VPS3 (C2/m) / DFT-HSE06 / theoretical min. direct gap 3.18 eV
CsCdSbTe3 (Cmcm) / DFT-r2SCAN / theoretical min. direct gap 0.68 eV
trigonal ordered MgTe0.8Se0.2 (P3m1) / DFT-HSE06 / theoretical min. direct gap 2.71 eV
Ti2Ta2O9 (C2/m) / DFT-HSE06 / theoretical min. direct gap 4.48 eV
Ca2HfZrN4 (I-4m2) / DFT-HSE06 / theoretical min. direct gap 1.00 eV / theoretical band gap including spin-orbit coupling 0.96 eV
hexagonal Rb3NaCuSiAs3 (P-6) / DFT-HSE06 / theoretical min. direct gap 0.95 eV / theoretical band gap including spin-orbit coupling 0.89 eV
NaMg4Ag3Sb4 (P-43m) / DFT-HSE06 / theoretical min. direct gap 0.50 eV
As2Se3 (Ia-3) / DFT-HSE06 / theoretical min. direct gap 2.01 eV; vs expt.: As2Se3 (phase not stated): smallest direct gap 2.2 eV (single crystal, optical absorption and photoconduction)
rhombohedral silicon phosphide (R-3c) / r²SCAN+rVV10 / theoretical min. direct gap 1.33 eV; vs expt.: SiP (Cmc21): band gap 1.71 eV
orthorhombic Mg6TaO8 (Cmme) / DFT-HSE06 / theoretical min. direct gap 1.65 eV
rhombohedral TiTaIrPtGe2 (R3m) / DFT-HSE06 / theoretical min. direct gap 1.91 eV / density ρ 11.99 g cm⁻³ / decomposition energy (negative if stable) 9 meV atom⁻¹
trirutile V2WO6 / r²SCAN+U / theoretical min. direct gap 0.98 eV
orthorhombic LiAl3SnSb2 (Imm2) / HSEsol / theoretical min. direct gap 1.34 eV / density ρ 4.16 g cm⁻³ / decomposition energy (negative if stable) 40 meV atom⁻¹
monoclinic Cs4Tl2Ti2O7 (P2_1/c) / DFT-HSE06 / theoretical min. direct gap 3.65 eV / theoretical band gap including spin-orbit coupling 3.54 eV
Cu4Si5S8 (I-4m2) / DFT-HSE06 / theoretical min. direct gap 2.26 eV / density ρ 3.38 g cm⁻³ / decomposition energy (negative if stable) 104 meV atom⁻¹
Ba3(AsO4)2 (R-3m) / DFT-HSE06 / theoretical min. direct gap 6.49 eV